{"formula": "2H delafossite AlAgO₂", "xc": "r2SCAN meta-GGA", "unit-cell parameter a [Å]": 2.879, "c [Å]": 12.25, "ρ [g/cm3]": 6.299, "mean NN distance [Å]": 1.965, "average distance from Ag to its 2 nearest neighbors [Å]": 2.110, "lab value": "a = 2.896, c = 12.219 Å (structure determination)"}
{"formula": "CdS (cadmium sulfide)", "sg": "R3m", "xc": "r2SCAN meta-GGA", "unit-cell parameter a [Å]": 4.160, "c [Å]": 40.66, "ρ [g/cm3]": 4.724, "mean NN distance [Å]": 2.545, "lab value": "CdS (P63mc): density = 4.84 g/cm³ (300 K)"}
{"formula": "CdCu₂GeS₂Te₂", "sg": "Fmm2", "xc": "r2SCAN meta-GGA", "unit-cell parameter a [Å]": 8.240, "cell parameter along the b axis [Å]": 8.284, "c [Å]": 11.23, "ρ [g/cm3]": 5.471, "mean NN distance [Å]": 2.416}
{"formula": "CaCuN (calcium copper nitride)", "sg": "P4₂/mmc", "xc": "r2SCAN meta-GGA", "unit-cell parameter a [Å]": 3.678, "c [Å]": 6.764, "ρ [g/cm3]": 4.270, "mean NN distance [Å]": 2.059}
{"formula": "BaPtTe (barium platinum telluride)", "sg": "P6₃/mmc", "xc": "r2SCAN meta-GGA", "unit-cell parameter a [Å]": 4.666, "c [Å]": 9.290, "ρ [g/cm3]": 8.723, "mean NN distance [Å]": 2.981}
{"formula": "BaPt2As", "sg": "I-42d", "case": "at 0.5 GPa", "xc": "r2SCAN meta-GGA", "unit-cell parameter a [Å]": 5.214, "c [Å]": 16.16, "ρ [g/cm3]": 9.108, "mean NN distance [Å]": 2.673, "min. As–1NN distance [Å]": 2.406, "first-shell As bond distance (max.) [Å]": 2.406}
{"formula": "Fe-Co-Pt compound FeCoPt₂", "sg": "P4/mmm", "xc": "DFT (PBEsol)", "unit-cell parameter a [Å]": 3.775, "c [Å]": 3.703, "ρ [g/cm3]": 15.89, "mean NN distance [Å]": 2.644, "average distance from Pt to its 12 nearest neighbors [Å]": 2.652}
{"formula": "InCu₃O₂ (indium copper oxide)", "sg": "R3̄m", "xc": "DFT (PBEsol)", "unit-cell parameter a [Å]": 5.733, "ρ [g/cm3]": 6.069, "mean NN distance [Å]": 1.936}
{"formula": "AlIn₃As₂Sb₂", "sg": "P3m1", "xc": "r2SCAN meta-GGA", "unit-cell parameter a [Å]": 4.389, "c [Å]": 14.52, "ρ [g/cm3]": 5.246, "mean NN distance [Å]": 2.648}
{"formula": "AlGa₄P₂As₃", "sg": "R3m", "case": "(0001) in-plane biaxial strain of -1.5%", "xc": "HSE06 hybrid DFT", "unit-cell parameter a [Å]": 3.897, "c [Å]": 48.81, "ρ [g/cm3]": 4.598, "mean NN distance [Å]": 2.389, "min. P–1NN distance [Å]": 2.364, "first-shell P bond distance (max.) [Å]": 2.379}
{"formula": "beta-Ga₂Se₃", "xc": "HSE06 hybrid DFT", "unit-cell parameter a [Å]": 6.745, "cell parameter along the b axis [Å]": 11.87, "c [Å]": 6.705, "ρ [g/cm3]": 4.913, "mean NN distance [Å]": 2.388, "cell angle beta (conventional cell) [degrees]": 108.6, "lab value": "a = 6.661, b = 11.652, c = 6.649 Å (X-ray powder diffraction, on the paper's own axes)"}
{"formula": "Ti-Au-Ga compound TiAuGa", "sg": "F4̄3m", "xc": "r2SCAN meta-GGA", "unit-cell parameter a [Å]": 6.051, "ρ [g/cm3]": 9.432, "mean NN distance [Å]": 2.620, "min. Ga–1NN distance [Å]": 2.620, "first-shell Ga bond distance (max.) [Å]": 2.620}
{"formula": "Ge₇Si", "sg": "Cm", "xc": "r2SCAN meta-GGA", "unit-cell parameter a [Å]": 13.23, "cell parameter along the b axis [Å]": 3.989, "c [Å]": 6.909, "ρ [g/cm3]": 4.963, "mean NN distance [Å]": 2.429, "cell angle beta (conventional cell) [degrees]": 100.0}
{"formula": "AgAlS2", "sg": "P-4m2", "case": "at 1 GPa", "xc": "r2SCAN meta-GGA", "unit-cell parameter a [Å]": 3.711, "c [Å]": 6.070, "ρ [g/cm3]": 3.952, "mean NN distance [Å]": 2.334, "min. S–1NN distance [Å]": 2.265, "first-shell S bond distance (max.) [Å]": 2.541, "lab value": "AgAlS2 (chalcopyrite, I-42d) at ambient pressure: density = 3.94 g/cm³"}
{"formula": "CdSiN₂", "sg": "I4̄2d", "xc": "r2SCAN meta-GGA", "unit-cell parameter a [Å]": 4.801, "c [Å]": 8.165, "ρ [g/cm3]": 5.947, "mean NN distance [Å]": 1.880}
{"formula": "La₂O (lanthanum oxide)", "sg": "Cmc2₁", "xc": "r2SCAN meta-GGA", "unit-cell parameter a [Å]": 3.790, "cell parameter along the b axis [Å]": 6.571, "c [Å]": 12.53, "ρ [g/cm3]": 6.254, "mean NN distance [Å]": 2.572, "average distance from O to its 6 nearest neighbors [Å]": 2.574}
{"formula": "SnSi₇ (tin silicide)", "sg": "Cmm2", "xc": "r2SCAN meta-GGA", "unit-cell parameter a [Å]": 3.929, "cell parameter along the b axis [Å]": 9.522, "c [Å]": 9.792, "ρ [g/cm3]": 2.858, "mean NN distance [Å]": 2.385}
{"formula": "B8 BaO", "xc": "r2SCAN meta-GGA", "unit-cell parameter a [Å]": 3.785, "c [Å]": 6.615, "ρ [g/cm3]": 6.203, "mean NN distance [Å]": 2.741, "min. O–1NN distance [Å]": 2.741, "first-shell O bond distance (max.) [Å]": 2.741, "lab value": "BaO (halite type, Fm-3m): density = 6.02 g/cm³"}
{"formula": "P₂Se", "sg": "P2₁/m", "case": "(001) in-plane biaxial strain of +0.75%", "xc": "r2SCAN+D3(BJ)", "unit-cell parameter a [Å]": 5.324, "cell parameter along the b axis [Å]": 3.402, "c [Å]": 7.406, "ρ [g/cm3]": 3.664, "mean NN distance [Å]": 2.273, "min. Se–1NN distance [Å]": 2.320}
{"formula": "Mg₂ZnN₂ (magnesium zinc nitride)", "sg": "I4/mmm", "xc": "r2SCAN meta-GGA", "unit-cell parameter a [Å]": 3.121, "c [Å]": 12.16, "ρ [g/cm3]": 3.983, "mean NN distance [Å]": 1.960, "min. Zn–1NN distance [Å]": 1.833, "first-shell Zn bond distance (max.) [Å]": 1.833}
{"formula": "CdFe2SiP", "sg": "I4mm", "xc": "r2SCAN meta-GGA", "unit-cell parameter a [Å]": 3.882, "c [Å]": 8.982, "ρ [g/cm3]": 6.948, "mean NN distance [Å]": 2.359}
{"formula": "hexagonal ZrO", "xc": "r2SCAN meta-GGA", "unit-cell parameter a [Å]": 5.283, "c [Å]": 3.194, "ρ [g/cm3]": 6.918, "mean NN distance [Å]": 2.184}
{"formula": "Al₇As₂Sb₅", "sg": "R3m", "case": "uniaxially strained by +2% along [112̄0]", "xc": "HSE06 hybrid DFT", "unit-cell parameter a [Å]": 4.270, "c [Å]": 72.93, "ρ [g/cm3]": 4.048, "mean NN distance [Å]": 2.580, "min. As–1NN distance [Å]": 2.470, "first-shell As bond distance (max.) [Å]": 2.590}
{"formula": "Th₃Se₃H₃IBr₂", "sg": "Cm", "xc": "r2SCAN+D3(BJ)", "unit-cell parameter a [Å]": 7.029, "cell parameter along the b axis [Å]": 12.17, "c [Å]": 7.409, "ρ [g/cm3]": 6.746, "mean NN distance [Å]": 2.659, "cell angle beta (conventional cell) [degrees]": 108.3}
{"formula": "TaS₂H", "sg": "R3m", "xc": "HSE06+D3", "unit-cell parameter a [Å]": 3.305, "c [Å]": 19.17, "ρ [g/cm3]": 6.759, "mean NN distance [Å]": 2.204}
{"formula": "GaSCl", "sg": "P21/m", "xc": "r2SCAN+D3(BJ)", "remark": "doubtful", "unit-cell parameter a [Å]": 5.357}
{"formula": "Ta-Nb-W-Ru compound Ta₂NbWRu₂", "sg": "Cmmm", "xc": "r2SCAN meta-GGA", "unit-cell parameter a [Å]": 4.464, "cell parameter along the b axis [Å]": 13.56, "c [Å]": 3.187, "ρ [g/cm3]": 14.48, "mean NN distance [Å]": 2.741, "min. Ru–1NN distance [Å]": 2.740}
{"formula": "Nb-Co-Ni-Al compound Nb₂Co₂NiAl", "sg": "P2/m", "xc": "r2SCAN meta-GGA", "unit-cell parameter a [Å]": 4.294, "cell parameter along the b axis [Å]": 2.730, "c [Å]": 7.106, "ρ [g/cm3]": 8.145, "mean NN distance [Å]": 2.482, "average distance from Nb to its 8 nearest neighbors [Å]": 2.653}
{"formula": "Sr2ZnO3", "sg": "Immm", "xc": "HSE06 hybrid DFT", "unit-cell parameter a [Å]": 3.480, "cell parameter along the b axis [Å]": 3.975, "c [Å]": 12.96, "ρ [g/cm3]": 5.346, "mean NN distance [Å]": 2.173}
{"formula": "BaTiO₃ (barium titanium oxide)", "sg": "C222₁", "xc": "DFT (PBEsol)", "unit-cell parameter a [Å]": 5.711, "cell parameter along the b axis [Å]": 9.845, "c [Å]": 13.90, "ρ [g/cm3]": 5.947, "mean NN distance [Å]": 2.079, "lab value": "BaTiO3 (P4mm): density = 6.02 g/cm³ (300 K)"}
{"formula": "Bi₃SbSe₂Te₄", "sg": "R3m", "case": "uniaxially strained by +0.75% along [11̄00]", "xc": "r2SCAN+D3(BJ)", "unit-cell parameter a [Å]": 4.306, "c [Å]": 60.63, "ρ [g/cm3]": 7.285, "mean NN distance [Å]": 3.000, "min. Bi–1NN distance [Å]": 2.886, "first-shell Bi bond distance (max.) [Å]": 3.269}
{"formula": "Hf-Zr-Ru compound HfZr₂Ru₃", "sg": "P4/mmm", "case": "uniaxially strained by -1.5% along [001]", "xc": "r2SCAN meta-GGA", "unit-cell parameter a [Å]": 3.260, "c [Å]": 9.606, "ρ [g/cm3]": 10.80, "mean NN distance [Å]": 2.803, "min. Hf–1NN distance [Å]": 2.796, "first-shell Hf bond distance (max.) [Å]": 2.796}